Calculated properties

Ti2N [R-3m]
functional: PET-OMAD-S (machine-learned potential)
lowest zone-center optical phonon frequency (negative if imaginary): 235.7 cm⁻¹

Ca2PdNiZn [Imm2, no. 44]
functional: r2SCAN
density of electronic states g(E) within roughly 0.2 eV on either side of the Fermi level: 0.451 states/eV per atom

CaZn2SeO6 [R3]
functional: r²SCAN+D3(BJ)
lowest zone-center optical phonon frequency (negative if imaginary): 106.9 cm⁻¹
average ε_∞: 3.960
long-wavelength index of refraction (isotropic average): 1.990
optical anisotropy Δn (n_e − n_o): -0.043

wurtzite CdS [P63mc], -2.25% uniaxial strain along [1-100], other dimensions held
functional: r2SCAN
calculated E_g: 1.63 eV
experimental value: unstrained CdS (wurtzite, P63mc): band gap 2.41 eV (direct)

Li5H4F [C2/m]
functional: HISS
calculated direct band gap: 5.951 eV

AgCuAl2Te4 [I-4, no. 82], +2% biaxial strain in the (100) plane
functional: CAM-B3LYP
calculated E_g: 4.39 eV

ordered Mg0.125Zn0.875S0.875Se0.125 [P3m1, no. 156], on the lattice of CdZn7S7Se
functional: r2SCAN
average nearest-neighbor distance: 2.363 Å
avg. NN distance at the Mg site (4 neighbors): 2.478 Å

CdBiP [I212121, no. 24]
functional: r2SCAN
remark: without LO-TO splitting
maximum zone-center phonon frequency (no LO-TO splitting): 318 cm⁻¹

CaHgI2 [R-3m, no. 166], +1.5% biaxial strain in the (11-20) plane
functional: r2SCAN
lowest zone-center optical phonon frequency (negative if imaginary): 14.53 cm⁻¹
average ε_∞: 3.498
long-wavelength index of refraction (isotropic average): 1.870

Hg3PClI2 [Pm, no. 6]
functional: r2SCAN
lowest zone-center optical phonon frequency (negative if imaginary): 23.21 cm⁻¹

TlHgInCl6 [P312, no. 149]
functional: PBEsol
Θ_D (elastic): 121.3 K

Ge6S2Se3Te [P2/m, no. 10]
functional: PBEsol
bulk modulus B_0: 65 GPa

monoclinic cobalt diarsenide, +1% uniaxial strain along [010]
functional: r2SCAN
unit cell dimension a: 5.879 Å
b: 5.905 Å
c: 5.928 Å
density: 7.483 g/cm3
average nearest-neighbor distance: 2.332 Å
shortest Co–X distance (X in the first shell): 2.303 Å
experimental value: CoAs2 (P21/c): a = 5.911, b = 5.868, c = 5.959 Å (powder, on the paper's own axes); unstrained CoAs2 (monoclinic, P21/c): density 7.2 g/cm³ (298 K)

ordered Zn0.2Hg0.8S0.2Se0.8 [Imm2, no. 44]
functional: PBEsol
modulus of rigidity (Hill average): 16.35 GPa
Young's modulus (Voigt–Reuss–Hill average): 44.68 GPa
Poisson's ratio (Hill): 0.366
isotropic aggregate V_P: 3.200 km/s
transverse sound velocity v_t of the polycrystalline aggregate: 1.470 km/s
Θ_D (elastic): 165.1 K

Zr2N2O [I4/mmm, no. 139]
functional: PBEsol
calculated direct band gap: 1.874 eV

ZnLaLuSiO6 [R3, no. 146]
functional: WC
heat of formation: -2.99 eV atom⁻¹